First-principles data

compound, symmetry, system, functional, remark, result, lab value
SrBa2F6, P-3m1, -, revPBE+D3(BJ), -, volume 19.5 Å³ per atom, -
Te, C2/m, -, PBEsol, -, density 6.783 g/cm³; mean distance to the nearest neighbour 3.099 Å; lattice constant a 7.525 Å; lattice constant b 4.349 Å; lattice constant c 5.728 Å; β of the conventional cell 90.02 °, Te (rhombic): density = 6.24 g/cm³ (293 K)
Co2Ni2Al3, R-3m, -1.2% biaxial strain in the (0001) plane, PBE, -, density of states within about 0.2 eV of the Fermi level 1.090 states/eV per atom; spin polarisation near the Fermi level -45.13 %; largest spin moment on one atom 1.098 μB, -
LaYAl2S6, R32, +2.4% biaxial strain in the (0001) plane, SCAN, -, theoretical smallest direct gap 1.792 eV, -
CoAlNi, P3m1, -, PBEsol, -, theoretical band gap 0.00 eV, -
MgAl2SiO6, P-3m1, -, GW (G₀W₀@PBEsol), -, theoretical band gap 4.05 eV, -
InGaTe2, R3m, -, revPBE+D3(BJ), doubtful: the gap is so narrow that the bands may be crossed or inverted, theoretical smallest direct gap 0.173 eV, -
SrHfO3, Cmcm, [100] axis strained uniaxially by +0.5%, PBEsol, -, theoretical band gap 3.83 eV, "unstrained SrHfO3 (cubic perovskite, Pm-3m): band gap = 6.1 eV"
SnGe3Si2N8, Pm, ε_biax = +1.5% in the (001) plane, AM05, -, hole mass (harmonic mean over directions) 1.633 m_e, -
GaAlP2, P3m1, [1-100] axis strained uniaxially by +1%, PBE, -, volume 21.2 Å³ per atom, -
In2Ga2N3Sb, Pm, -, PBEsol, -, density of states within about 0.2 eV of the Fermi level 0.131 states/eV per atom, -
rhombohedral LaOF, -, -, SevenNet-0 (machine-learned potential), -, formation energy -3.88 eV per atom, "formation enthalpy = -1211 kJ/mol (powder, 298 K, oxide melt drop solution calorimetry)"
Cd2HgTe3, P3m1, applied [1-100]–[11-20] shear of +0.75%, PBE0, -, theoretical smallest direct gap 1.377 eV, -
AuGa3, Pm-3n, -, PBE, -, volume 18.8 Å³ per atom, -
HgMgS2, P3m1, -, PBE, doubtful, static dielectric constant 12.7, -
Ge2Sn3SiN8, Pm, ε_biax = -0.75% in the (100) plane, r2SCAN, -, volume 14.0 Å³ per atom, -
ZnAl2Se4, -, "two-dimensional crystal, in the unit cell of ZnAl2S4", PBE, -, ionization potential 4.16 eV, -
cubic Li3Bi, Fm-3m, "-2.25% uniaxial strain along [111], other dimensions held", PBE+D3(BJ), -, lowest optical phonon at the zone centre (negative if imaginary) 209.5 cm⁻¹, -
Cd4Se3Te, P3m1, -1.2% biaxial strain in the (0001) plane, bond-order (force field), -, "energy relative to the unstrained cell 2.243 meV/atom; mean in-plane stress, positive in tension -1.050 GPa", -
Ge8S3Se3Te2, Pm, -, revTPSS, -, hole mass (harmonic mean over directions) 0.316 m_e, -
hexagonal diamond Si, -, ε_biax = +3% in the (0001) plane, SCC-DFTB (tight binding), without LO-TO splitting, highest zone-center phonon frequency 497 cm⁻¹, "unstrained Si (4-layer polytype, P63/mmc): highest zone-centre phonon = 516 cm⁻¹ (powder, Raman at room temperature)"
Sb2B3N5, R3m, -, PET-OMAD-S (machine-learned potential), -, volume 9.8 Å³ per atom, -
MgZn3O4, Cm, ε_biax = -1.5% in the (100) plane, PBE, -, "hole mass (harmonic mean over directions) 0.705 m_e; energy relative to the unstrained cell 3.643 meV/atom; mean in-plane stress, positive in tension -3.209 GPa", -
galena (PbS), Fm-3m, -, GW (G₀W₀@LDA), -, theoretical band gap 0.84 eV, "band gap = 0.41 eV (powder, diffuse reflectance)"